- WMoSTe3 (P3m1): LDA theoretical energy separation between the highest filled and lowest empty states 0.188 eV
- Al4Te2SeS (Pm), Sn substituting for Al (site 1 of 4), under +0.5% of biaxial strain in the (100) plane (on the ordered crystal's own axes), 6.25% Sn: PBE theoretical maximum gap around the Fermi energy 0.474 eV, theoretical energy separation between the highest filled and lowest empty states 0.211 eV
- Ti3Co3GeSi2 (P-62m): MACE-MPA-0 (machine-learned potential) compression modulus 182 GPa
- cubic Laves phase LaPt2: PET-OMat-S (machine-learned potential) volume per atom 20.2 A^3/atom; vs experiment: volume 19.63 Å³/atom (diffraction)